Computed values

1. CdGeO<sub>3</sub> in R-3c, No. 167, at 10 GPa: DFT-PBEsol average electron effective mass 0.20 m_0
2. TiHfO<sub>4</sub> in P-4m2, No. 115: PBE0 theoretical bandgap energy 4.7 eV; vs observed: TiHfO4 (orthorhombic, Pbcn): optical gap 3.42 eV (film, as deposited, indirect allowed transition, XPS Hf:Ti 0.48:0.52, optical absorption)
3. Ag<sub>3</sub>Co<sub>4</sub> in R-3m, No. 166, +1.5% uniaxial strain along [11-20]: PET-OMat-S (machine-learned potential) cell volume per atom 14 Å3/atom
4. Pd<sub>2</sub>TiZr in P4/mmm, No. 123, -1% biaxial strain in the (001) plane: SevenNet-0 (machine-learned potential) cell volume per atom 18 Å3/atom
5. CoFe<sub>4</sub>Nb in F-43m, No. 216: PET-OMat-S (machine-learned potential) (remark: without LO-TO splitting) highest-frequency Γ mode without LO–TO splitting 400 1/cm
6. Ge<sub>10</sub>Sn<sub>3</sub>SiC<sub>2</sub> in Cm, No. 8, +3.6% uniaxial strain along [010]: DFT (r2SCAN) a-axis length 13.47 Å, length of lattice vector b 8.116 Å, c-axis length 7.867 Å, density 5.370 g cm⁻³, mean nearest-neighbor separation 2.274 Å, smallest first-neighbour distance of silicon 2.018 Å
7. Ni<sub>3</sub>SnS<sub>4</sub> in P-43m, No. 215: PET-OMat-S (machine-learned potential) lowest optical phonon frequency at Γ (imaginary shown as negative) 71.19 1/cm
8. AlGaB<sub>2</sub>P<sub>4</sub> in P3m1, No. 156: TASK m<sub>h</sub>* (harmonic average over directions) 0.378 m_0
9. In<sub>2</sub>Ag<sub>5</sub> in Cccm, No. 66: DFT-PBEsol average DOS within approximately ±0.4 eV of the Fermi level 0.311 states/eV per atom
10. Hf<sub>3</sub>SiO<sub>8</sub> in I-42m, No. 121: DFT-PBEsol theoretical smallest direct gap 4.784 eV
11. SrRuO3 in I4/mcm, +2.4% biaxial strain in the (100) plane: vdW-DF-C09 theoretical bandgap energy 0.0 eV; vs observed: unstrained SrRuO3 (Pnma): band gap 0 eV (a metal, no gap)
12. CdAgCsSe<sub>2</sub> in I-4m2, No. 119, on the lattice of CsAgCdTe2: DFT-PBEsol optical reflectance for 589 nm light 22.18 %, refractive index at a wavelength of 589 nm 2.702, 589 nm extinction coefficient 0.429, refractive index at a wavelength of 193 nm 1.347, 193 nm extinction coefficient 2.078, threshold energy for strong absorption (10 per micrometer) 2.569 eV
13. MoLaN<sub>3</sub> in P2<sub>1</sub>/m, No. 11, +2% biaxial strain in the (001) plane, other dimensions held: hybrid DFT (HSE06) mean nearest-neighbor separation 1.980 Å, smallest first-neighbour distance of lanthanum 2.471 Å, longest La bond length in the first coordination shell 2.616 Å
14. HfTaSeTe3 in Pm, -2% biaxial strain in the (001) plane: N12 average DOS within approximately ±0.2 eV of the Fermi level 0.468 states/eV per atom
15. FeBi2O6 in Pnnm, at 5 GPa: DFT (r2SCAN) total magnetic moment per atom 0.2 Bohr magnetons per atom
16. La4Ni4Ge2AsP in Imm2: DFT (r2SCAN) average DOS within approximately ±0.4 eV of the Fermi level 0.638 states/eV per atom
17. ScIrCoGe in F-43m, at 20 GPa: PET-OMat-S (machine-learned potential) cell volume per atom 13 Å3/atom
18. VRbBr<sub>6</sub> in F-43m, No. 216: vdW-DF-cx (remark: doubtful: the gap is so narrow that the bands may be crossed or inverted) theoretical bandgap energy 0.1 eV
19. Mo<sub>3</sub>HfSe<sub>2</sub>Te<sub>6</sub> in P3m1, No. 156, +2.4% uniaxial strain along [0001]: v2-sregTM theoretical bandgap energy 0.0 eV
20. Na3InCl6 in R3: hybrid DFT (HSE06) theoretical smallest direct gap 5.143 eV
21. Na2LaInSe4 in P2/m, #10: DFT-PBEsol compression modulus 38 GPa
22. SnAlMn in P4/nmm, No. 129, spins up-down-up-down: DFT (LDA) largest local magnetic moment (spin contribution) 0.281 μ_B
23. MgCdSe<sub>2</sub> in P3m1, No. 156: SCAN average electron effective mass 0.16 m_0
24. BiInCs<sub>2</sub>Br<sub>6</sub> in Fm-3m, No. 225, +2% biaxial strain in the (001) plane, other dimensions held: B3LYP theoretical bandgap energy 2.1 eV
25. TaNb5C6 in R32, -1% biaxial strain in the (0001) plane: DFT-PBEsol average DOS within approximately ±0.4 eV of the Fermi level 0.416 states/eV per atom, strain energy 4.857 meV per atom, average in-plane stress (σ<sub>xx</sub> + σ<sub>yy</sub>)/2 (tensile > 0) -5.996 GPa
26. Al<sub>6</sub>In<sub>2</sub>AsPSb<sub>6</sub> in Cm, No. 8, -1.5% biaxial strain in the (001) plane: DFT-PBEsol strain energy 4.692 meV per atom, average in-plane stress (σ<sub>xx</sub> + σ<sub>yy</sub>)/2 (tensile > 0) -1.779 GPa
27. VBaF<sub>6</sub> in R-3, No. 148: DFT (LDA) total magnetic moment per atom 0.1 Bohr magnetons per atom
28. NiIr<sub>3</sub>Si<sub>2</sub> in P-4m2, No. 115: r2SCAN-L average DOS within approximately ±0.4 eV of the Fermi level 0.599 states/eV per atom
29. HfZr4Se5Te5 in P3m1: vdW-DF3-opt1 average DOS within approximately ±0.4 eV of the Fermi level 0.281 states/eV per atom
30. Ru5Mn3 in I4/mmm: MS-B86bl (remark: not the ground state) average DOS within approximately ±0.2 eV of the Fermi level 0.982 states/eV per atom, spin polarisation of the electronic states near the Fermi level -5.13 %, largest local magnetic moment (spin contribution) 2.718 μ_B
31. Ga4Al2As3Sb3 in P3m1, +1.5% biaxial strain in the (0001) plane: DFT-PBEsol theoretical bandgap energy 0.0 eV
32. C<sub>2</sub>H<sub>8</sub>CdI<sub>2</sub>N<sub>4</sub>O<sub>2</sub> in P2<sub>1</sub>/c, No. 14: SG4 average electron effective mass 0.76 m_0